Compound, Symmetry, Theory, Remark, Result, measured
gallium(II) sulfide (GaS), "R-3m, No. 166", rVV10, -, computed smallest direct gap 1.018 eV, "GaS (3-layer polytype, R-3m): band gap 2.55 eV (film, room-temperature photoluminescence)"
PtSbTe, "Pmn2_1, No. 31", HISS, -, computed band gap 0.00 eV, -
CaMnC2O6, R-3, r2SCAN+rVV10, -, net moment 0.50 μB per atom, -
Mg2V2I3Br5, "Cm, No. 8", HSE06+D3(BJ), not the ground state, computed band gap 3.63 eV, -